First-principles data

According to GGA-PBEsol, a FeB-type titanium monosilicide(100) slab (6.5 Å thick film) has a calculated band gap of 0.00 eV. When bulk TiSi (Pnma) is measured, the band gap is 0 eV (metallic, no gap).
At the LDA level, a (111)-oriented film of elemental chromium (roughly 11 angstroms thick) shows a calculated band gap of 0.00 eV.
At the HSE level, Cu2AlGaS4 in I-4 shows a calculated band gap of 2.64 eV.
At the HSE06@PBE level, a trigonal lithium metaniobate(11-20) slab (5.1 Å thick film) shows a calculated band gap of 5.51 eV. Experiment gives bulk LiNbO3 (R3c) a band gap of 3.76 eV (powder, diffuse reflectance).
At the HSE06@PBE level, a cubic zinc monoselenide(110) slab (6.1 Å thick film) shows a calculated band gap of 2.83 eV. When bulk ZnSe (F-43m) is measured, the band gap is 2.58 eV (298 K, direct).
At the GGA-PBE level, the (11-20) surface of wurtzite InSb in P63mc (4.7 Å film) shows a calculated band gap of 1.40 eV. Experimentally, bulk InSb (sphalerite, F-43m) has a band gap of 0.17 eV (300 K, direct).
According to GGA-PBE, a CoCuAl(110) slab in No. 216 (7.7 Å thick film) has a calculated band gap of 0.00 eV.
According to HSE06@PBE, a K₂PtC₂(11-20) slab in No. 164 (5.2 Å thick film) has a calculated band gap of 1.41 eV.